DFT results

| compound | space group | system | experimental value | functional | remark | result |
|---|---|---|---|---|---|---|
| HfSnSe4 | Cm | - | - | PET-OMat-S+D3(BJ) (machine-learned potential) | - | Γ-point frequency of the computational cell's topmost phonon branch 258.1 cm^-1 |
| SrLa2AlC | P4/mmm, #123 | - | - | DFT (r2SCAN) | - | cell volume per atom 29.0 Å³ per atom |
| MgPd3Au2 | P-3m1, #164 | - | - | PET-OMat-S (machine-learned potential) | - | stiffness matrix element C11 207.6 GPa; stiffness matrix element C12 107.4 GPa; stiffness matrix element C13 75.84 GPa; stiffness matrix element C33 247.9 GPa; stiffness matrix element C44 23.53 GPa |
| WZnAl2 | I-4m2, #119 | - | - | LDA+SOC | - | softest optical mode frequency at q = 0 (negative if unstable) 136.1 cm^-1 |
| Sc4Si3Ge | Cm, #8 | - | - | PET-OMAD-S (machine-learned potential) | - | Voigt–Reuss–Hill shear modulus 68.18 GPa; E_VRH 166.7 GPa; Γ-point frequency of the computational cell's topmost phonon branch 391.2 cm^-1; mixing energy relative to ScSi and ScGe in the Cmcm structure 4.676 meV/atom; isotropic Poisson ratio (VRH) 0.223; aggregate compressional wave velocity V_P 6.984 km/s |
| Al2Te2ClI | P1, #1 | - | - | vdW-DF3-opt1 | - | cell volume per atom 33.5 Å³ per atom |
| RbYSTe | R3m, #160 | - | - | DFT (PBEsol) | - | theoretical minimum vertical band gap 2.000 eV |
| Nb2Ag | C2/m, #12 | - | - | r2SCAN+SOC | - | average DOS within approximately ±0.4 eV of the Fermi level 0.656 states/eV per atom |
| CsLiHgS2 | I-4m2, #119 | - | - | PET-MAD-S 1.6 (machine-learned potential) | - | Voigt–Reuss–Hill shear modulus 15.56 GPa; E_VRH 38.91 GPa; stiffness matrix element C11 59.36 GPa; stiffness matrix element C12 7.93 GPa; stiffness matrix element C13 14.61 GPa; stiffness matrix element C33 42.27 GPa |
| CdNiC2O6 | R-3 | -1% biaxial strain in the (0001) plane | - | SevenNet-0 (machine-learned potential) | - | softest optical mode frequency at q = 0 (negative if unstable) 117.5 cm^-1 |
| La2YNi2 | Cmmm, #65 | - | - | DFT (PBEsol) | - | formation energy -0.22 eV atom⁻¹ |
| Zn2OS | I-42d | - | ZnO0.5S0.5 (alloy): band gap = 2.6 eV (films by pulsed laser deposition and ALD) | HISS | - | theoretical band gap 3.23 eV |
| Cu3Al5 | Fmm2, #42 | - | - | DFT (PBEsol) | - | average DOS within approximately ±0.2 eV of the Fermi level 0.316 states/eV per atom |
| LaPd4Zn | Cmmm, #65 | - | - | TM | - | formation energy -0.66 eV atom⁻¹ |
| InGa3NAs3 | Pm, #6 | +3% biaxial strain in the (010) plane | - | DFT (PBEsol) | - | softest optical mode frequency at q = 0 (negative if unstable) 56.04 cm^-1 |
| CdHg3ZnTe5 | R3m, #160 | - | - | PET-OMat-S (machine-learned potential) | - | cell volume per atom 35.3 Å³ per atom |
| LiVTe2 | P63/mmc, #194 | - | - | DFT (PBEsol) | doubtful | conduction-band effective mass 0.76 mₑ |
| SrTiPt2Ga | I-4m2, #119 | -0.5% biaxial strain in the (001) plane | - | PET-OMAD-S (machine-learned potential) | - | cell volume per atom 19.6 Å³ per atom |
| Ca3EuSn8 | P-3m1, #164 | - | - | HISS | - | net magnetic moment μ 0.58 μB per atom |
| zircon-type lutetium orthovanadate | I41/amd, #141 | - | band gap = 3.79 eV (normal-incidence reflectance maximum) | hybrid DFT (HSE06) | - | theoretical band gap 4.48 eV |
| SrPdCl6 | R-3m | - | - | SOGGA11-X | - | theoretical minimum vertical band gap 3.853 eV |
| V4Al3 | I4/mmm, #139 | - | - | DFT-LDA | - | average DOS within approximately ±0.2 eV of the Fermi level 0.628 states/eV per atom |
| Al8N5P3 | P3m1, #156 | on the lattice of Ga8N5P3 | - | DFT (r2SCAN) | - | average nearest-neighbour interatomic distance 2.025 angstrom; average distance from the Al site to its first coordination shell 2.091 angstrom |
| 1T-tin(IV) sulfide | - | - | band gap = 2.1 eV (berndtite) | DD-r2SCANH | - | theoretical band gap 2.53 eV |
| Mg2LaZn3 | P6/mmm, #191 | - | - | DFT-LDA | - | cell volume per atom 19.0 Å³ per atom |
| Pb5S4Te | R-3m | +1% biaxial strain in the (11-20) plane | - | PET-OMat-S (machine-learned potential) | - | cell volume per atom 29.0 Å³ per atom |
| TaIrSn | F-43m, #216 | - | - | DFT-LDA | - | conduction-band effective mass 0.26 mₑ |
| ScHfRuCo | F-43m, #216 | - | - | AM05 | - | cell volume per atom 15.6 Å³ per atom |
| Au2GeSTe2 | P3m1, #156 | - | - | r2SCAN+SOC | - | theoretical band gap 0.00 eV |
| NbPt2Se4Te2 | C2/m, #12 | - | - | rev-vdW-DF2 | - | average DOS within approximately ±0.2 eV of the Fermi level 0.825 states/eV per atom |
| InGaAl3Sb5 | Imm2, #44 | - | - | DFT (r2SCAN) | - | aggregate compressional wave velocity V_P 4.426 km/s; polycrystalline transverse sound velocity 2.524 km/s; θ_D^el 267.4 K |
| YMoGe | P4/nmm | on the lattice of YTaGe | - | hybrid DFT (HSE06) | - | net magnetic moment μ 0.21 μB per atom |